Simulation summary

formula & space group & system & method & remark & result & observed \\
\hline
Sc2TiN3 & I4/mmm & - & r²SCAN+rVV10 & - & calculated band gap 0.00 eV & - \\
indium niobate & C2/m & neutral Nb monovacancy (V_Nb) & r2SCAN & - & change of the net moment by a vacancy 1 μB & - \\
RhSb7Te16F48 & P1 & - & r²SCAN+rVV10 & - & volume 17.9 Å³ per atom & - \\
double perovskite strontium aluminum tantalate & Fm-3m & neutral Al monovacancy (V_Al) & r2SCAN & - & change of the net moment by a vacancy 1 μB & - \\
Al4SbP3 & Amm2 & - & derived from HSE06, and from the study of doping limits (r²SCAN+rVV10, against HSE06's band edges) & - & span between the two doping limits 2.66 eV & - \\
SbSe2 & C2/m & - & rev-vdW-DF2 & - & calculated band gap 0.51 eV & - \\
Mg2InSbN4 & Pmn21 & - & r²SCAN+rVV10 & - & density 5.12 g/cm³; energy above competing phases -1 meV/atom; cohesive energy 4.03 eV/atom & - \\
Cu2MgSnSe4 & I-42m & (001) surface & r2SCAN & on (001), next to Cu and Se & barrier to splitting gaseous H2 in r2SCAN 1.714 eV; transition-state energy for splitting H2 in r2SCAN 1.71 eV; energy of H2's fragments side by side in r2SCAN 1.67 eV & - \\
Au9Si2O8(NO3) & P1 & - & r2SCAN & - & calculated band gap 0.33 eV & - \\
CaNi4Ga2 & P42/mnm & - & r2SCAN & - & magnetic moment 0.00 μB per atom & - \\
Ti5CN4 & R-3m & (10-110) facet & r2SCAN & on (1 0 −1 10), N next to Ti, H to N & energy of NH3's fragments side by side in r2SCAN 0.16 eV & - \\
Y4Sb3Se & Cmmm & - & PBEsol & - & bulk modulus 69 GPa & - \\
Zr4AlC3 & P63/mmc & - & r2SCAN & - & elongation of the equilibrium shape 1.08; flatness of the equilibrium shape 1; share of the equilibrium shape on its main form of face 57 %; mean surface energy of the equilibrium shape 2.02 J/m²; formation energy of a 5 nm particle -0.638 eV per atom; sphericity of the equilibrium shape 0.91 & - \\
NbZn5 & P4/mmm & - & r2SCAN & - & shear modulus 38 GPa; Young's modulus 103 GPa & - \\
YRh3B2 & P6/mmm & - & r2SCAN & - & calculated band gap 0.00 eV & - \\
AuGa2 & Fm-3m & - & r2SCAN & - & volume 18.9 Å³ per atom & volume = 18.57 Å³/atom (diffraction) \\